Calculated properties

## Mg<sub>2</sub>CdO<sub>3</sub> (#12), (100) in-plane biaxial strain of +1.5%
HSE06@PBE results
computed band gap: 3.39 eV

## SrLuCuS<sub>3</sub> (#63), (001) in-plane biaxial strain of +1.5%
r²SCAN results
computed band gap: 1.62 eV

## Pb<sub>3</sub>GeSi<sub>6</sub> (#160)
r2SCAN+SOC results
computed band gap: 0.00 eV

## LuGaO<sub>3</sub> (#156), (0001) in-plane biaxial strain of -1.2%
WC results
computed band gap: 0.95 eV

## ordered GeS<sub>0.5</sub>Se<sub>0.5</sub> (#129)
HSE06@PBE results
computed band gap: 0.95 eV
experiment: GeS0.5Se0.5 (alloy, Pnma): band gap 1.38 eV (polarised absorption and photoreflectance)

## Hf<sub>3</sub>S<sub>2</sub>Se<sub>2</sub>Te<sub>2</sub>, 2D form, in-plane strain: -0.5%, biaxial
GGA-PBEsol results
computed band gap: 0.00 eV

## BaSrHf2O6 (Fm-3m), +1.6% biaxial strain in the (110) plane
GGA-PBE results
computed band gap: 3.63 eV

## K2CaH2Cl2 (P4/mmm), on the lattice of K2CaH2Br2
PBE+D3(BJ) results
computed band gap: 3.52 eV

## Cs<sub>2</sub>CdSnBr<sub>5</sub>Cl (#38), with the lattice vectors of Cs<sub>2</sub>PbSnBr<sub>5</sub>Cl
HSE06@PBE results
computed band gap: 1.49 eV

## Al4B4N4As3P (P-6m2)
r2SCAN+D3(BJ)-ATM results
computed band gap: 0.40 eV

## KLaSn2O6 (P4/mmm)
HSE03 results
computed band gap: 2.44 eV

## Mg<sub>3</sub>Zn<sub>2</sub>CdS<sub>3</sub>Se<sub>3</sub> (#157)
GGA-PBEsol results
computed band gap: 1.74 eV

## HfVSe<sub>4</sub> (#7), (001) plane strained biaxially by +1.5%, remaining dimensions unchanged
GGA-PBEsol results
computed band gap: 0.00 eV

## cubic CsPbCl<sub>3</sub> (#221)
optB86b-vdW results
computed band gap: 2.21 eV

## vacancy-ordered double perovskite Cs<sub>2</sub>SnCl<sub>6</sub>, +2.4% [001] uniaxial strain, lateral dimensions fixed
HSE06@PBE results
computed band gap: 3.98 eV
experiment: unstrained Cs2SnCl6 (Fm-3m): optical gap 4.39 eV (powder, UV-vis absorption edge)

## TaVO<sub>5</sub> (#31)
LDA results
computed band gap: 1.59 eV

## LaScO<sub>3</sub> (#140), external pressure of 5 GPa
GGA-PBE results
computed band gap: 3.27 eV
experiment: LaScO3 (Pnma) at ambient pressure: band gap 6.0 eV (onset of optical conductivity)

## TiSiC2 (P3m1), on the lattice of HfSiC2
GGA-PBE results
computed band gap: 0.50 eV

## beta-SnF<sub>2</sub>
HSE06@PBE results
computed band gap: 4.11 eV

## Pb<sub>2</sub>ScTaO<sub>6</sub> (#123)
r²SCAN results
computed band gap: 2.45 eV

## Fe2P-type Pd<sub>2</sub>Ge, (0001) in-plane biaxial strain of +1.5%
r2SCAN+rVV10 results
computed band gap: 0.00 eV

## TaNbSe5 (Amm2)
LAK results
computed band gap: 0.00 eV

## Sc4AlN5 (R-3m), +1.2% shear strain between [11-20] and [1-100]
LDA results
remark: doubtful: the gap is so narrow that the bands may be crossed or inverted
computed band gap: 0.06 eV

## GeBi<sub>4</sub>Te<sub>7</sub> (#164)
PBE0@PBE results
computed band gap: 1.15 eV
experiment: band gap 0.21 eV (electrical resistivity)

## BaZnFeH6 (F-43m)
GGA-PBEsol results
computed band gap: 1.36 eV

## ordered YTe<sub>0.5</sub>Se<sub>0.5</sub> (#166)
r²SCAN results
computed band gap: 0.00 eV

## ordered W<sub>0.5</sub>Mo<sub>0.5</sub>O<sub>3</sub> (#38), sheared by +2.4% between the [100] and [010] axes
GGA-PBEsol results
remark: doubtful
computed band gap: 1.21 eV

## TaNbN2 (Pmma), +1% uniaxial strain along [010]
GGA-PBE results
computed band gap: 0.00 eV

## ordered Cd<sub>0.5</sub>Zn<sub>0.5</sub>S (#156)
PBEsol+U results
computed band gap: 1.37 eV

## HfSSe (#156), external pressure of 0.5 GPa
GW (G0W0 from PBE) results
computed band gap: 1.23 eV

## GeO<sub>2</sub> (#141)
HSE results
computed band gap: 3.82 eV
experiment: GeO2 (amorphous): optical gap 5.6 eV (absorption edge, fused glass)

## SnGeSi<sub>2</sub>O<sub>8</sub> (#44), uniaxially strained by +0.5% along [010]
HSE06@PBE results
computed band gap: 4.62 eV